Q: What does DFT-HSE06 give for Mg₄CuAg₃Sb₄ (space group #215)?
A: The calculated band-gap energy is 0.00 eV.

Task: estimate the rev-vdW-DF2 result for CaGeBi (space group #63).
Answer: theoretical density 6.55 g cm⁻³, energy relative to the most stable decomposition products 94 meV per atom and density of states at the Fermi level 0.46 per eV per atom

Task: estimate the r2SCAN+D4 result for W2Si3As3S4 (space group P-6).
Answer: theoretical density 5.22 g cm⁻³ and energy relative to the most stable decomposition products 23 meV per atom

Task: estimate the r2SCAN+U+rVV10 result for V₂BrClF₄ (space group #10).
Answer: calculated direct band gap 0.81 eV

Task: estimate the DFT-HSE06 result for GaAl₃N₄ (space group #121).
Answer: calculated band-gap energy 4.61 eV
Measurements on Al0.75Ga0.25N (alloy, wurtzite, P63mc) find a band gap of 5.25 eV (film, 300 K, deep-UV photoluminescence).

Q: What does DFT-r2SCAN give for NaLi₃Cu₂Sn₂ (space group #156)?
A: The theoretical density is 4.22 g cm⁻³, the energy relative to the most stable decomposition products is 108 meV per atom, the cohesive energy is 2.70 eV atom⁻¹ and the density of states at the Fermi level is 0.52 per eV per atom.

Q: What does r2SCAN+rVV10 give for half-Heusler ZrNiGe?
A: The volume is 16.6 Å3/atom.

Task: estimate the DFT-r2SCAN result for YNiB2 (space group Pnma).
Answer: volume 11.7 Å3/atom

Q: What does DFT-r2SCAN give for B₆TeO₁₂ (space group #148)?
A: The formation energy from the elements is -2.16 eV atom⁻¹.

Q: What does r2SCAN+U give for MgInMoF₆ (space group #74)?
A: The theoretical density is 3.83 g cm⁻³ and the energy relative to the most stable decomposition products is 31 meV per atom.

Q: What does DFT-r2SCAN give for CaZr₂N₃ (space group #164)?
A: The theoretical density is 5.71 g cm⁻³, the energy relative to the most stable decomposition products is -8 meV per atom, the cohesive energy is 6.48 eV atom⁻¹ and the density of states at the Fermi level is 0.19 per eV per atom.

Q: What does r2SCAN+rVV10 give for In₂Al₃Sb₅ (space group #119)?
A: The calculated band-gap energy is 1.17 eV.

Task: estimate the DFT-HSE06 result for V₅O₄S (space group #194).
Answer: calculated direct band gap 2.89 eV

Task: estimate the r2SCAN+U result for KBaCuO₃ (space group #61).
Answer: elastic shear modulus 19 GPa and Young's modulus 52 GPa

Q: What does r2SCAN+U give for PbVO₃ (space group #62)?
A: The formation energy from the elements is -2.06 eV atom⁻¹.

Q: What does r2SCAN+rVV10 give for rhombohedral lead zirconate (space group #160)?
A: The theoretical density is 7.89 g cm⁻³ and the cohesive energy is 6.29 eV atom⁻¹.
Experiment gives PbZrO3 (Pbam) a density of 8.3 g/cm³.

Q: What does strained cells' levels (r2SCAN, without spin-orbit coupling) give for PbGe₂Te₃ (space group #156) (temperature: 900, bands: hse06, carriers: electrons, doping: 19)?
A: The deformation potential Ξ of the conduction band is 3.1 eV.

Task: estimate the r2SCAN+U+rVV10 result for Ni₆CrO₈ (space group #65).
Answer: volume 9.5 Å3/atom

Task: estimate the r2SCAN+U result for Ruddlesden-Popper dicalcium manganate (space group #142).
Answer: largest atomic magnetic moment 2.49 μ_B, net magnetization 0.00 T and energy advantage of parallel spin alignment over the best alternative arrangement -34 meV per magnetic atom
Experiment gives it an ordered moment of 2.6 μB (for Mn, 1.5 K, neutron powder diffraction).

Task: estimate the r2SCAN+rVV10 result for PtBi₃ (space group #204).
Answer: elastic shear modulus 24 GPa and Young's modulus 65 GPa

Task: estimate the DFT-r2SCAN result for C₈F (space group #187).
Answer: theoretical density 2.10 g cm⁻³, energy relative to the most stable decomposition products 219 meV per atom, cohesive energy 6.93 eV atom⁻¹ and density of states at the Fermi level 0.13 per eV per atom

Task: estimate the DFT-HSE06 result for Rb16HgZn4P8 (space group R-3m).
Answer: formation energy from the elements -0.38 eV atom⁻¹

Q: What does r2SCAN+rVV10 give for Mg₂Hf₂Te₄IBr₃ (space group #164)?
A: The elastic shear modulus is 14 GPa and the Young's modulus is 35 GPa.

Task: estimate the r2SCAN, with independent particles result for W₂CuGa₂Al₃ (space group #115) (gap: HSE06, wavelength: 365, period: 100, width: 30, height: 150).
Answer: 365 nm refractive index (RI) of the film 4.26 and thin-film extinction coefficient (k) at λ = 365 nm 2.70

Task: estimate the DFT-r2SCAN result for BaSbTe3 (space group P212121).
Answer: formation energy from the elements -0.93 eV atom⁻¹

Q: What does r2SCAN with independent particles and G0W0's gap, at long wavelengths give for Mg₅Zn₂Se₇ (space group #156)?
A: The IPA birefringence Δn(0) in the static limit is 0.097 and the index of refraction n(λ → ∞) at the independent-particle level is 2.39.

Q: What does DFT-r2SCAN give for Ba₂ZnN₂ (space group #139)?
A: The net magnetization is 0.00 μB per atom.

Q: What does DFT-PBEsol give for Ti₆Os₅Cd (space group #123)?
A: The formation energy from the elements is -0.57 eV atom⁻¹.

Q: What does Boltzmann equation in r2SCAN+rVV10, with Be's mass set to 24.3 give for zinc-blende beryllium selenide (temperature: 300, mass of: Be, mass: 24.3)?
A: The share of κ_lat due to interband phonon tunnelling at room temperature (r2SCAN, Boltzmann equation, mass substitution on one element) is 0.51 %, the four-phonon contribution to the total scattering rate of heat-carrying phonons at room temperature with one element's mass modified (BTE, r2SCAN) is 7.0 %, the Λ50 at room temperature (phonon BTE, r2SCAN, mass of one element changed) is 147.5 nm, the κL along a at room temperature (BTE, r2SCAN, one element's mass modified) is 67.40 W m-1 K-1, the phonon thermal conductivity along the b axis at room temperature from r²SCAN Boltzmann transport calculations with the mass of one atomic species modified is 67.40 W m-1 K-1 and the lattice thermal conductivity along the c axis at room temperature (BTE, r2SCAN, one element's mass modified) is 67.40 W m-1 K-1.

Task: estimate the phonons at Γ and the response to a field (r2SCAN) result for TiNiGe half-Heusler (temperature: 300, bands: hse06, carriers: holes, doping: 19).
Answer: static permittivity entered in the AMSET transport calculation 26.3 and effective PO phonon energy ħω_PO 40 meV

Q: What does r2SCAN+U give for Fe2W3O8 (space group Cc)?
A: The net magnetization is 0.00 μB per atom.

Task: estimate the DFT-r2SCAN result for Mg2ZnO3 (space group P-3m1) (temperature: 300, grain: 20).
Answer: max. principal κL (300 K, BTE, r2SCAN) 14.05 W m-1 K-1, mean κ_lat at room temperature with no phonon–isotope scattering (r2SCAN phonon BTE) 12.75 W m-1 K-1, fractional four-phonon contribution to the inverse lifetime of heat-carrying phonons at room temperature from Boltzmann transport theory at the r2SCAN level 9.9 %, κ-weighted median phonon MFP (r2SCAN, BTE, 300 K) 12.4 nm, lattice contribution to the thermal conductivity along a at room temperature (Boltzmann transport, r2SCAN functional) 14.05 W m-1 K-1 and lattice thermal cond. κ_latt ∥ b (T = 300 K, r2SCAN, Boltzmann eq.) 14.05 W m-1 K-1